Calculated properties

B1 RbH
functional: DFT (PBE)
mean clamped-ion dielectric constant: 2.855
mean long-wavelength refractive index: 1.690
birefringence Δn (ne − no): 0.000

CsRbPt3S4 (Fmm2)
functional: DFT (PBEsol)
mean clamped-ion dielectric constant: 6.336
mean long-wavelength refractive index: 2.517

Lu2O3 (R-3c)
functional: r²SCAN+D3(BJ)
mean clamped-ion dielectric constant: 3.979
mean long-wavelength refractive index: 1.995
birefringence Δn (ne − no): -0.057
experiment: Lu2O3 (C, Ia-3): refractive index = 1.927 (at 589 nm); Lu2O3 (Ia-3): electronic permittivity = 4

Hf3Si3N8 (R3)
functional: DFT (PBEsol)
mean clamped-ion dielectric constant: 6.713
mean long-wavelength refractive index: 2.591
birefringence Δn (ne − no): -0.068

HfSnO4 (Cmmm)
functional: DFT (PBE)
mean clamped-ion dielectric constant: 4.526
mean long-wavelength refractive index: 2.127

Al4P3As (Amm2)
functional: DFT (PBEsol)
mean clamped-ion dielectric constant: 8.611
mean long-wavelength refractive index: 2.934

SnGeSi8 (P1)
functional: DFT (PBEsol)
remark: doubtful
mean clamped-ion dielectric constant: 14.68
mean long-wavelength refractive index: 3.831

CsRbSnCl6 (F-43m)
functional: DFT (PBEsol)
mean clamped-ion dielectric constant: 2.983
mean long-wavelength refractive index: 1.727
birefringence Δn (ne − no): 0.000

Al3GaP3As (Cm)
functional: r2SCAN meta-GGA
mean clamped-ion dielectric constant: 8.066
mean long-wavelength refractive index: 2.840

CdInAlO4 (R3m)
functional: DFT (PBEsol)
remark: doubtful
mean clamped-ion dielectric constant: 4.792
mean long-wavelength refractive index: 2.189

Lu2SO2 (Ima2)
functional: r²SCAN+D3(BJ)
mean clamped-ion dielectric constant: 4.870
mean long-wavelength refractive index: 2.207

YLuAl2O6 (R32)
functional: DFT (PBEsol)
mean clamped-ion dielectric constant: 4.189
mean long-wavelength refractive index: 2.047
birefringence Δn (ne − no): -0.047

BaReH9 (P63/mmc)
functional: DFT (PBE)
mean clamped-ion dielectric constant: 3.720

Al2GaB3N3P3 (P31m)
functional: DFT (PBE)
remark: doubtful
mean clamped-ion dielectric constant: 7.555

zinc blende AlN
functional: r2SCAN meta-GGA
mean clamped-ion dielectric constant: 4.255
experiment: electronic permittivity = 4.2 (zinc blende)

HfTiO4 (I41/a)
functional: DFT (PBE)
mean clamped-ion dielectric constant: 5.765
mean long-wavelength refractive index: 2.401
birefringence Δn (ne − no): -0.205
experiment: HfTiO4 (orthorhombic, Pbcn): refractive index = 2.08 (film, at 550 nm, as deposited, XPS Hf:Ti 0.48:0.52)

TiC2O6 (C222)
functional: DFT (PBEsol)
mean clamped-ion dielectric constant: 3.916

SrPbTiSnO6 (F-43m)
functional: DFT (PBE)
mean clamped-ion dielectric constant: 6.028
mean long-wavelength refractive index: 2.455
birefringence Δn (ne − no): 0.000

Sr2ZrTiO6 (Fm-3m)
functional: DFT (PBE)
mean clamped-ion dielectric constant: 5.311
mean long-wavelength refractive index: 2.305
birefringence Δn (ne − no): 0.000

M'-LuTaO4 (P2/c)
functional: DFT (PBEsol)
mean clamped-ion dielectric constant: 4.809
mean long-wavelength refractive index: 2.193
experiment: electronic permittivity = 4.18 (M'-type fergusonite, P2/a, ceramic, 300 K, infrared reflectivity fit)

Mg2PCl (P-6m2)
functional: DFT (PBEsol)
remark: doubtful
mean clamped-ion dielectric constant: 5.302
mean long-wavelength refractive index: 2.303

HfZr2TiO8 (Pmm2)
functional: DFT (PBEsol)
mean clamped-ion dielectric constant: 6.172

TaNbP2O10 (P4mm)
functional: DFT (PBE)
mean clamped-ion dielectric constant: 3.987
mean long-wavelength refractive index: 1.997
birefringence Δn (ne − no): -0.018

Na2WO4 (Fd-3m)
functional: DFT (PBEsol)
mean clamped-ion dielectric constant: 2.867
mean long-wavelength refractive index: 1.693
birefringence Δn (ne − no): 0.000
experiment: refractive index = 1.679 (powder, at 589 nm, grain immersion)

TlInPb2I6 (Amm2)
functional: DFT (PBE)
mean clamped-ion dielectric constant: 6.446
mean long-wavelength refractive index: 2.539

hexagonal antiperovskite Ba3NBi
functional: r2SCAN meta-GGA
remark: doubtful
mean clamped-ion dielectric constant: 9.652
mean long-wavelength refractive index: 3.107

CsRbClI (Cmm2)
functional: DFT (PBEsol)
mean clamped-ion dielectric constant: 3.196

InGaAlP3 (P3m1)
functional: DFT (PBE)
remark: doubtful
mean clamped-ion dielectric constant: 10.02
mean long-wavelength refractive index: 3.166

Li4SeS (P4/mmm)
functional: DFT (PBE)
mean clamped-ion dielectric constant: 4.122
mean long-wavelength refractive index: 2.030
birefringence Δn (ne − no): 0.000

Na3Y2InS6 (C2/m)
functional: DFT (PBEsol)
mean clamped-ion dielectric constant: 5.744
mean long-wavelength refractive index: 2.397

H2YGaO4 (Pm)
functional: DFT (PBE)
mean clamped-ion dielectric constant: 3.866
mean long-wavelength refractive index: 1.966

Ga3Al3As3Sb2P (P31m)
functional: DFT (PBEsol)
remark: doubtful
mean clamped-ion dielectric constant: 12.07
mean long-wavelength refractive index: 3.475